Computed values

Calculations on Lu₃YO₆ (space group No. 146) with HSE06 yield a calculated minimum direct energy gap of 5.97 eV.
With HSE06, we obtain for Li₂MgTi₃O₈ (space group No. 212) a calculated minimum direct energy gap of 4.65 eV.
With HSE06, we obtain for CsLaTh₂O₆ (space group No. 11) a calculated minimum direct energy gap of 4.59 eV, a calculated band gap with SOC of 4.35 eV, a volumetric mass density of 7.94 g cm⁻³ and a signed distance to the hull of all other phases (positive above) of 18 meV per atom.
Calculations on BaNb₂O₆ (space group No. 12) with HSE06 yield a calculated minimum direct energy gap of 5.13 eV. Experimentally, BaNb2O6 (C2221) has a band gap of 3.84 eV (powder, diffuse reflectance).
Calculations on chalcopyrite CuGaS2 (space group I-42d) with HSE06 yield a calculated minimum direct energy gap of 2.15 eV, a volumetric mass density of 4.32 g cm⁻³ and a signed distance to the hull of all other phases (positive above) of -103 meV per atom. Measurements on it find a band gap of 2.4 eV (chalcopyrite) and a density of 4.35 g/cm³ (chalcopyrite).
Calculations on Mg2Zr5O12 (space group P-1) with HSE06 yield a calculated minimum direct energy gap of 5.45 eV and a calculated band gap with SOC of 5.36 eV.
Calculations on low clinoenstatite MgSiO₃ with HSE06 yield a calculated minimum direct energy gap of 6.74 eV, a volumetric mass density of 3.19 g cm⁻³ and a signed distance to the hull of all other phases (positive above) of 5 meV per atom. Measurements on MgSiO3 (P21/c) find a density of 3.192 g/cm³ (monoclinic, 298 K). Measurements on MgSiO3 (enstatite, Pbca) find a band gap of 8.8 eV (300 K, normal-incidence specular reflectance).
With HSE06, we obtain for Ca₃(AsO₄)₂ (space group No. 167) a calculated minimum direct energy gap of 4.77 eV.
With HSEsol, we obtain for Sn₂Ge₉Si₂ (space group No. 17) a calculated minimum direct energy gap of 1.19 eV, a calculated band gap with SOC of 1.14 eV, a volumetric mass density of 5.05 g cm⁻³ and a signed distance to the hull of all other phases (positive above) of 49 meV per atom.
Calculations on SrNb2O4 (space group Pbcm) with HSE06 yield a calculated minimum direct energy gap of 2.20 eV, a volumetric mass density of 6.05 g cm⁻³ and a signed distance to the hull of all other phases (positive above) of -49 meV per atom.
With HSE06, we obtain for LiInF₄ (space group No. 60) a calculated minimum direct energy gap of 6.66 eV.
Calculations on ordered Mg₀.₅Hg₀.₅O (space group No. 166) with HSE06 yield a calculated minimum direct energy gap of 3.65 eV.
With HSE06, we obtain for Na₄MgMoN₄ (space group No. 23) a calculated minimum direct energy gap of 3.18 eV and a calculated band gap with SOC of 3.01 eV.
Calculations on LuIn₃O₆ (space group No. 146) with HSE06 yield a calculated minimum direct energy gap of 3.54 eV and a calculated band gap with SOC of 3.43 eV.
Calculations on BiIn₂Te₄ (space group No. 87) with HSE06 yield a calculated minimum direct energy gap of 1.27 eV.
Calculations on Ge₂Si (space group No. 51) with r2SCAN yield a calculated minimum direct energy gap of 0.44 eV.